With r2SCAN, we obtain for AuNi4In [Cmmm, no. 65] a density of 11.59 g/cm³, a mean distance to the nearest neighbour of 2.490 Å, a lattice constant a of 3.983 Å, a lattice constant b of 9.895 Å, a lattice constant c of 3.974 Å and a mean distance from the Ni site to its 12 nearest neighbours of 2.633 Å. With r2SCAN-L, we obtain for C10H8Cl2CuI2N2 [P-1, no. 2] ([100] axis strained uniaxially by +0.5%) a net magnetic moment of 0.04 μB per atom. Calculations on TiHf2VO8 [C222, no. 21] (+1% isotropic strain within the (100) plane) with PBEsol yield a density of states within about 0.4 eV of the Fermi level of 0.287 states/eV per atom, a spin polarisation near the Fermi level of 90.73 %, a largest spin moment on one atom of 0.812 μB, an energy relative to the unstrained cell of 1.481 meV/atom and a mean in-plane stress, positive in tension of 1.946 GPa. With PET-MAD-S 1.6 (machine-learned potential), we obtain for AgCu4Mg3Zn [Fmm2, no. 42] a bulk modulus of 80 GPa. With PBEsol, we obtain for body-centered cubic V (-1% isotropic strain within the (111) plane) a density of states within about 0.2 eV of the Fermi level of 1.740 states/eV per atom, a mean Fermi velocity of 4.043 10⁵ m/s, an energy relative to the unstrained cell of 0.372 meV/atom and a mean in-plane stress, positive in tension of -1.121 GPa. Calculations on ScHfIrCo [F-43m, no. 216] with MACE-MPA-0 (machine-learned potential) yield a lowest optical phonon at the zone centre (negative if imaginary) of 125.2 cm⁻¹. Calculations on TiTa2NbS8 [P2/m, no. 10] (shear strain of +3.6% between the [100] and [001] directions) with r2SCAN-L yield a density of states within about 0.4 eV of the Fermi level of 0.497 states/eV per atom. With MACE-MPA-0 (machine-learned potential), we obtain for MnFe3Pt12 [Im-3m] (remark: not the ground state) a formation energy of -0.25 eV per atom. Calculations on Ti6Sc2N [P-3m1, no. 164] with r2SCAN+SOC yield a formation energy of -0.42 eV per atom. Calculations on TaRu2In [Fm-3m, no. 225] (shear strain of +4.5% between the [110] and [001] directions) with OFR2 yield a computed band gap of 0.00 eV. With r2SCAN, we obtain for CsIn3 [I-4m2] (-1.5% uniaxial strain along [001]) a volume of 35.6 Å³ per atom. Experiment gives unstrained CsIn3 (I-4m2) a volume of 34.77 Å³/atom (diffraction). With HSE06, we obtain for AuCuFe2O4 [P-6m2, no. 187] (+2.4% isotropic strain within the (0001) plane) a computed band gap of 1.16 eV. With HSE12s, we obtain for Sc4Co2Sn5 [C2/m, no. 12] a computed band gap of 0.00 eV. With HSE12s, we obtain for K2Li2SrP2 [R-3m, no. 166] a computed band gap of 0.00 eV. Calculations on half-Heusler TiPtGe ([110] axis strained uniaxially by +0.75%) with PET-MAD-S 1.6 (machine-learned potential) yield an energy relative to the unstrained cell of 0.509 meV/atom and a uniaxial stress, positive in tension of 1.330 GPa. With HSE06, we obtain for VMoNi8 [P4/m] (-0.8% uniaxial strain along [100]) a volume of 11.0 Å³ per atom.